First-principles data

SCAN+rVV10 predicts that ordered Sn0.375Ge0.375Si0.25 in P3m1, trigonal has a calculated band gap of 0.00 eV.
B3PW91 gives InGaN2 in P-4m2 (at 5 GPa) a calculated band gap of 1.84 eV. Measurements on In0.5Ga0.5N (alloy, wurtzite, P63mc) find a band gap of 1.75 eV (film, 295 K, optical absorption).
HSE gives HgAg2GeSe2Te2 in Fmm2, orthorhombic (in the Ag2HgSnSe2Te2 lattice) a calculated band gap of 0.21 eV.
rev-vdW-DF2+U gives CrCu2S4 in I-42m, tetragonal (at 8 gigapascals) a calculated band gap of 0.55 eV.